DFT results

* trigonal TaWS$_{4}$ in P$\bar{3}$m1, no. 164: PBE+D3(BJ) formation enthalpy -1.04 eV atom⁻¹
* lautite (CuAsS) in Pnma, no. 62: DFT-PBE (remark: doubtful: it includes the strain energy of another functional's geometry) formation enthalpy -0.17 eV atom⁻¹ [experiment: formation enthalpy = -0.222 eV per atom (at 298 K, by electromotive force measurements)]